{"compound": "La3Sc", "space_group": "Pm-3m", "method": "isotropic Eliashberg theory in PBEsol", "superconducting critical temperature Tc from the isotropic Eliashberg equations [K]": 5.1}
{"compound": "triclinic Ge2SiO4(BO3)", "space_group": "No. 1", "method": "HSE06", "calculated Eg [eV]": 5.20}
{"compound": "orthorhombic LiSrCuO3", "space_group": "No. 38", "method": "r2SCAN+rVV10", "calculated Eg [eV]": 0.00}
{"compound": "rhombohedral BaCaNCl", "space_group": "No. 160", "method": "r2SCAN+rVV10", "E_f [eV/atom]": -1.74}
{"compound": "orthorhombic K3AgO2", "space_group": "No. 72", "system": "temperature: 300", "method": "Boltzmann equation in r2SCAN", "mean κ_lat at T = 300 K obtained by solving the phonon Boltzmann equation with r2SCAN force constants [W/m-K]": 1.67}
{"compound": "monoclinic hafnium tritelluride", "space_group": "No. 11", "method": "r2SCAN+rVV10", "E_f [eV/atom]": -0.73}
{"compound": "orthorhombic tellurium dioxide", "space_group": "No. 43", "method": "r2SCAN+rVV10", "cell volume per atom [Å3/atom]": 15.4, "experimental value": "TeO2 (P41212): volume 14.66 Å³/atom (diffraction)"}
{"compound": "rhombohedral TlLuS2", "space_group": "No. 166", "method": "r2SCAN, of the electrons alone, at long wavelengths", "birefringence δ": 0.134}